{"formula": "CCaMnO5", "sg": "Cm, #8", "xc": "PBE+U", "mean atomic volume [Å3/atom]": 13.6}
{"formula": "B7N8Sb", "sg": "Cm, #8", "case": "uniaxial strain ∥ [010]: +1.5%", "xc": "GFN1-xTB (tight binding)", "mean atomic volume [Å3/atom]": 11.1}
{"formula": "CdF8Sr3", "sg": "Pm-3m, #221", "xc": "DFT (PBE)", "E_f [eV atom⁻¹]": -3.48}
{"formula": "SeTe5Zn6", "sg": "P3m1, #156", "xc": "HSE06@PBE", "computed E_g^dir [eV]": 1.548}
{"formula": "Mg5O6Zn", "sg": "Cmmm, #65", "case": "at 5 gigapascals", "xc": "r2SCAN meta-GGA", "conduction-band effective mass [mₑ]": 0.36}
{"formula": "rock-salt ClK", "case": "-3.6% equibiaxial strain in (001), other strain components zero", "xc": "DFT (PBEsol)", "E(ε) − E(0) [meV/atom]": 13.52, "average in-plane normal stress (+ tensile, − compressive) [GPa]": -2.271}
{"formula": "1T-Se2Ti", "sg": "P-3m1, #164", "case": "biaxial ε_∥ = -0.5%, (0001) plane", "xc": "PBE+D3(BJ)", "D(E) averaged from about 0.2 eV below to about 0.2 eV above E_F [states/eV per atom]": 0.316, "⟨v_F⟩ [10⁵ m/s]": 4.302, "E(ε) − E(0) [meV/atom]": 0.561, "average in-plane normal stress (+ tensile, − compressive) [GPa]": -0.675}
{"formula": "MoO8TaV", "sg": "Cm, #8", "case": "uniaxial strain ∥ [001]: -1%", "xc": "r2SCAN meta-GGA", "computed E_g^dir [eV]": 1.884}
{"formula": "SnTiS2Se2", "sg": "P3m1", "case": "+1% biaxial strain in the (0001) plane", "xc": "DFT-LDA", "remark": "without LO-TO splitting", "highest phonon wavenumber at q = 0 (without LO–TO splitting) [cm⁻¹]": 335}
{"formula": "cubic AlLaO3", "sg": "Pm-3m", "xc": "r2SCAN+D3(BJ)-ATM+SOC", "remark": "doubtful", "direction-averaged hole mass m_h (harmonic mean) [mₑ]": 0.910}
{"formula": "LaP2Pd2", "sg": "I4/mmm, #139", "xc": "WC", "D(E) averaged from about 0.2 eV below to about 0.2 eV above E_F [states/eV per atom]": 0.313}
{"formula": "O9ReW2", "sg": "P-3m1, #164", "case": "biaxial ε_∥ = +2.4%, (0001) plane", "xc": "PET-MAD-S 1.6 (machine-learned potential)", "E(ε) − E(0) [meV/atom]": 13.91, "average in-plane normal stress (+ tensile, − compressive) [GPa]": 6.849}
{"formula": "rutile TiO2", "sg": "P42/mnm", "case": "-2.4% uniaxial strain along [001]", "xc": "GW (G0W0@PBE)", "computed E_g^dir [eV]": 3.199, "experiment": "unstrained TiO2 (rutile, P42/mnm): smallest direct gap = 3.2 eV"}
{"formula": "GeSSe3Sn", "case": "two-dimensional crystal", "xc": "HSEsol", "remark": "doubtful", "VBM depth below vacuum [eV]": 6.25}
{"formula": "MoS2Te2V", "sg": "P3m1, #156", "case": "uniaxial strain ∥ [1-100]: +1.5%", "xc": "PBE+D3(BJ)", "total magnetic moment per atom [μB per atom]": 0.12}
{"formula": "Li2VNbO6", "sg": "R-3", "xc": "DFT (PBEsol)", "bulk modulus K [GPa]": 150}
{"formula": "NaCl-type PY", "xc": "LAK", "mean atomic volume [Å3/atom]": 23.5, "experiment": "volume = 22.69 Å³/atom (diffraction)"}
{"formula": "ITl", "case": "two-dimensional crystal, +4.5% equibiaxial in-plane strain", "xc": "SCAN", "computed E_g^dir [eV]": 3.240}
{"formula": "Li2SnN2", "sg": "P-3m1", "xc": "HSE06@PBE", "computed E_g^dir [eV]": 3.365}
{"formula": "O6PbSr2Ti", "sg": "Amm2, #38", "xc": "DFT (PBE)", "remark": "doubtful", "conduction-band effective mass [mₑ]": 0.73}
{"formula": "AsNa", "sg": "P4/mmm, #123", "xc": "PBEsol+SOC", "remark": "doubtful", "D(E) averaged from about 0.2 eV below to about 0.2 eV above E_F [states/eV per atom]": 0.293}
{"formula": "CdO6OsSr2", "sg": "Fm-3m, #225", "xc": "SCAN", "total magnetic moment per atom [μB per atom]": 0.20}
{"formula": "Na5LiS6", "sg": "Amm2", "case": "at 2 GPa", "xc": "r2SCAN meta-GGA", "mean atomic volume [Å3/atom]": 20.2}
{"formula": "ordered Ge0.125Si0.875C", "sg": "P3m1, #156", "case": "uniaxial strain ∥ [0001]: +1%", "xc": "rVV10", "computed band-gap energy [eV]": 2.07}